DFT results

At the PET-OMat-S (machine-learned potential) level, cubic dimagnesium plumbide (Mg2Pb) in No. 225 (remark: without LO-TO splitting) shows a highest phonon wavenumber at q = 0 (without LO–TO splitting) of 194 cm^-1.
At the GGA-PBEsol level, trigonal lithium calcium orthosilicate (Li2CaSiO4) in No. 152 shows a hole effective mass (harmonic mean over directions) of 3.876 m₀.
At the r2SCAN+D3(BJ) level, orthorhombic Cd1 S1 Se4 in No. 31 (uniaxially strained by +0.8% along [100]) shows a hole effective mass (harmonic mean over directions) of 0.538 m₀, a strain energy of 0.272 meV atom⁻¹ and a σ (uniaxial, tension positive) of 0.386 GPa.
According to GGA-PBEsol, orthorhombic Hf1 Nb1 Si4 Ta2 in No. 25 has a V/N of 16.0 Å³ per atom.
According to SevenNet-0 (machine-learned potential), cubic Co2 Ge1 Mn1 in No. 225 has a lowest ω_opt(Γ) (< 0 if imaginary) of 86.60 cm^-1.
At the PET-MAD-S 1.6 (machine-learned potential) level, W8SiCN6 in Fmm2 (-3% uniaxial strain along [100]) shows a strain energy of 13.49 meV atom⁻¹ and a σ (uniaxial, tension positive) of -13.55 GPa.
According to HSEsol, BaTiO3 in Amm2 (+2% uniaxial strain along [010]) has a theoretical energy gap of 3.92 eV. Experimentally, unstrained BaTiO3 (tetragonal, P4mm) has a band gap of 3.3 eV.
According to MACE-MPA-0 (machine-learned potential), rhombohedral sodium acid fluoride (NaHF2) in No. 166 (uniaxially strained by -2.4% along [0001]) has a V/N of 12.6 Å³ per atom. In experiments on unstrained NaHF2 (R-3m), the volume is 11.98 Å³/atom (diffraction).